Simulation summary

When rhombohedral Cu₃TeS₃Cl (space group No. 160) (-0.8% isotropic strain within the (101̄0) plane) is calculated with PW91 (remark: doubtful), the hole eff. mass (directional harmonic avg.) is 0.922 m₀.
When wurtzite Si₀.₅Ge₀.₅ is calculated with GW (G₀W₀@PBEsol), the computed minimum direct band gap is 0.909 eV.
We ran DFT (PBEsol) on cubic BaZrO3 (space group Pm-3m) (+2.4% uniaxial strain along [111]) and found that its lowest optical-branch frequency at the BZ center (negative for an imaginary mode) is 78.98 1/cm.
When orthorhombic ordered W₀.₇₅Mo₀.₂₅O₃ (space group No. 25) (-0.75% isotropic strain within the (100) plane) is calculated with DFT (PBEsol), the atomic volume is 13.8 Å³/atom.
When CuAu-ordered Ga₀.₅Al₀.₅N (space group No. 115) is calculated with DFT (r2SCAN) (remark: doubtful: it includes the strain energy of another functional's geometry), the formation energy from the elements is -1.09 eV atom⁻¹.
When tetragonal ordered Hf₀.₂₅Zr₀.₇₅O₂ (space group No. 121) (-0.75% isotropic strain within the (110) plane) is calculated with DFT (PBEsol), the out-of-plane strain ε_⊥ for the (110) orientation is 0.602 %.
We ran DFT (PBEsol) on SrCaHfIrO6 (space group I-4) (+0.75% uniaxial strain along [100]) and found that its atomic volume is 12.5 Å³/atom.
We ran DFT (PBEsol) on tetragonal KGdSn₂O₆ (space group No. 123) and found that its lattice parameter a is 4.019 angstrom, its unit cell dimension c is 8.121 angstrom, its D_calc is 6.706 g/cm3 and its average nearest-neighbour interatomic distance is 2.172 angstrom.
When trigonal AuIn (space group No. 156) (-3% isotropic strain within the (0001) plane) is calculated with PBE+D3, the computed band gap is 0.00 eV. In the lab, unstrained AuIn (phase not stated) shows a band gap of 0 eV (a metal, no gap).
When trigonal ordered Hg₀.₅Zn₀.₅S₀.₃₇₅Te₀.₆₂₅ (space group No. 156) is calculated with DFT (PBEsol), the atomic volume is 27.7 Å³/atom.
When orthorhombic ordered Zn₀.₅Hg₀.₅Se₀.₅Te₀.₅ (space group No. 25) (+1% isotropic strain within the (100) plane) is calculated with Stillinger-Weber (force field), the energy difference ΔE with respect to the unstrained lattice is 1.290 meV atom⁻¹ and the ⟨σ_∥⟩ (tension positive) is 0.742 GPa.
We ran DFT (PBEsol) on zinc-blende HgSe (space group F-43m) (+1.2% biaxial strain in the (001) plane) and found that its atomic volume is 29.2 Å³/atom. As measured, unstrained HgSe (F-43m) has a volume of 28.15 Å³/atom (diffraction).
We ran DFT (PBEsol) on tetragonal TaNbN (space group No. 129) and found that its bulk resistivity × MFP, basal plane is 6.828 10⁻¹⁶ Ω m², its out-of-plane (c-axis) ρλ product is 30.26 10⁻¹⁶ Ω m², its VRH Poisson's ratio is 0.306, its longitudinal sound velocity v_l (polycrystalline) is 5.953 km/s, its S-wave velocity of the polycrystalline material is 3.147 km/s and its Debye temperature from elastic constants is 447.1 K.
We ran PET-OMat-S (machine-learned potential) on orthorhombic ordered InTe₀.₅S₀.₅ (space group No. 38) and found that its atomic volume is 30.4 Å³/atom.
We ran rev-vdW-DF2 on hexagonal La₈Te (space group No. 189) and found that its computed band gap is 0.00 eV.
When orthorhombic FeSb (space group No. 63) is calculated with DFT (LDA), the magnetization M is 0.00 μB/atom.